DFT results

trigonal LaAcUO6 (P3m1, No. 156) by r2SCAN -> K0 153 GPa
trigonal ZrTaS3 (P-31m, No. 162) by PBE -> magnetic moment per atom 0.00 μB per atom
RbICl2 (R-3m) by r2SCAN -> formation energy -1.25 eV/atom; vs lab value: RbICl2 (Pnma): formation enthalpy = -491.3 kJ/mol, or -1.273 eV/atom (powder, reaction calorimetry with aqueous silver nitrate)
trigonal Ti3PO2 (P-3m1, No. 164) by r2SCAN -> D_calc 4.91 g cm⁻³, formation energy ΔEcp relative to the most competing phases 360 meV/atom, cohesive energy 5.81 eV/atom, density of states at the Fermi energy 0.49 per eV per atom
rhombohedral Li4BaTe3 (R-3m, No. 166) by PBE -> mean atomic volume 28.4 A^3/atom
cubic Fe7Co7Si2 (P-43m, No. 215) by r2SCAN -> D_calc 7.99 g cm⁻³, formation energy ΔEcp relative to the most competing phases 152 meV/atom, cohesive energy 4.84 eV/atom, density of states at the Fermi energy 0.41 per eV per atom
monoclinic NaPr2RuO6 (P2_1/c, No. 14) by r2SCAN -> D_calc 6.38 g cm⁻³, formation energy ΔEcp relative to the most competing phases -38 meV/atom
Fe2ZrBr10 (C2/m) by r²SCAN+rVV10 -> mean atomic volume 28.7 A^3/atom
black zinc diphosphide by a fit to the RPA's screening (on r²SCAN's bands) -> range-separation parameter of the model dielectric function 1.26 Å⁻¹
Co2VO4 (I41/amd), double counting: following, kelvin: 600 by PBEsol+DMFT at 600 K -> DMFT magnetic-ion character of the band-edge states (lesser of the two edge values, 0 if there is no gap or a broad band defines it) 0.0 %
orthorhombic NiC2N4H2 (nickel(II) bis(hydrogencyanamide)) (Pnnm, No. 58) by r²SCAN+rVV10 -> spin polarisation of the current along its most favourable direction 0.0 %, max. AM spin splitting 0.00 eV, mean altermagnetic band splitting 0.000 eV, energy of the lowest non-altermagnetic order relative to the lowest altermagnetic order -6.2 meV per magnetic atom
KLi3CuBr5 (P21) by r²SCAN+rVV10 -> magnetic moment per atom 0.00 μB per atom
tetragonal ZrBeSi (I4_1md, No. 109) by r2SCAN -> D_calc 4.87 g cm⁻³, formation energy ΔEcp relative to the most competing phases -102 meV/atom, cohesive energy 5.50 eV/atom, density of states at the Fermi energy 0.07 per eV per atom; vs lab value: ZrBeSi (filled NiAs type, P63/mmc): density = 4.95 g/cm³ (X-ray diffraction)
rhombohedral FeTiO2 (R-3m, No. 166) by r²SCAN+rVV10 -> average discharge voltage to a 0.05 V cutoff vs. Li metal 0.59 V, Li storage capacity down to 0.05 V 790 mAh/g, relative volume change upon reaction with lithium down to 0.05 V 87 %
orthorhombic WFeB2 (Pnma, No. 62), NM calculation by r2SCAN -> mean atomic volume 9.1 A^3/atom
tetragonal Li4AgO3 (P-4m2, No. 115) by r2SCAN -> magnetic moment per atom 0.00 μB per atom